Simulation summary

Within DFT-HSE06, L12 Fe$_3$Ge is found to have an average DOS within approximately ±0.4 eV of the Fermi level of 0.366 states/eV per atom, a spin polarization near the Fermi level of -28.39 % and a maximum site-projected spin moment of 3.004 Bohr magnetons. In experiments on it, the ordered moment is 2.2 μB (for Fe, by magnetisation measurements).
Within DFT-r2SCAN, a (010)-oriented TaRu$_6$Ga$_5$ surface (space group Cmmm) (12.8 Å slab) is found to have a surface formation energy of 1.9 J/m2.
Within HSE12s, the (001) surface of Sc5S2 (space group C2/c) (12.4 Å film) is found to have an average DOS within approximately ±0.2 eV of the Fermi level of 0.800 states/eV per atom.
Within M11-L, O substituting for N (site 2 of 4) in Ti4Hf3C3N4 (space group I4mm) (25% O) is found to have an average DOS within approximately ±0.4 eV of the Fermi level of 0.385 states/eV per atom.
The (100) surface of V5Ru2 (space group C2/m) (4.6 Å film) was studied in HISS (remark: doubtful: it includes the strain energy of another functional's geometry), where its surface formation energy equals 3.7 J/m2.
Within DFT-HSE06, a (11$\bar{2}$0)-oriented MgYPt$_4$Al$_2$ surface (space group R$\bar{3}$m) (6.4 Å slab) is found to have an average DOS within approximately ±0.2 eV of the Fermi level of 0.458 states/eV per atom.
Within DFT-r2SCAN, a (110)-oriented Y$_2$Cu$_2$Ga surface (space group Cmmm) (11.6 Å slab) is found to have an average DOS within approximately ±0.2 eV of the Fermi level of 0.582 states/eV per atom.
The (100) surface of WFe2Ni (space group I-4m2) (5.4 Å film) was studied in r2SCAN+rVV10, where its average DOS within approximately ±0.2 eV of the Fermi level equals 0.814 states/eV per atom, its spin polarization near the Fermi level equals -46.72 % and its maximum site-projected spin moment equals 3.083 Bohr magnetons.